DFT results

Compound, Space group, Case, Method, Remark, Result, experiment
LiCa2NiN2, "Pmmm, No. 47", -, r2SCAN, -, bulk elastic modulus 87 GPa, -
Ir3Se8, "R-3, No. 148", -, r2SCAN, -, shear modulus μ 63 GPa; Young's modulus E 155 GPa, -
CrTi2F9, "P-3m1, No. 164", -, r2SCAN, -, mean atomic volume 14.6 Å3/atom, -
Cu2CdSiSe3S, "Cm, No. 8", neutral Cu vacancy (V(Cu)), r2SCAN, -, ΔM_tot per vacancy 0.00 μ_B, -
Zr2Fe3Al, "P6_3/mmc, No. 194", -, r2SCAN+rVV10, -, largest local moment 2.30 μ_B; magnetization 0.00 T; modulus of the electron spin polarization P(EF) 0.00 %; ferromagnetic stabilization energy relative to the lowest competing magnetic order -14 meV per magnetic atom, -
ordered HgGe0.5Si0.5P2, "I-4, No. 82", (101)-oriented surface, r2SCAN, may be polar, γ_surf 0.71 J/m², -
PrLuSe3, "Pnma, No. 62", -, r2SCAN+rVV10, -, mean atomic volume 26.7 Å3/atom, "PrLuSe3 (Cmcm): volume = 25.67 Å³/atom (193 K, diffraction)"
ordered Hg0.2Zn0.8Te0.2Se0.8, "Imm2, No. 44", -, a fit to the RPA's screening (on r2SCAN's bands), -, range-separation parameter μ 1.19 Å⁻¹, -